{"compound": "rock-salt HfN", "space_group": "Fm-3m, #225", "method": "TPSS", "atomic volume [Å³ per atom]": 12, "observed": "volume = 11.53 Å³/atom (diffraction)"}
{"compound": "hcp Cu", "space_group": "P63/mmc", "system": "+2.25% biaxial strain in the (10-10) plane", "method": "DFT-LDA", "atomic volume [Å³ per atom]": 11, "observed": "unstrained Cu (Fm-3m): volume = 11.49 Å³/atom (180 K, diffraction)"}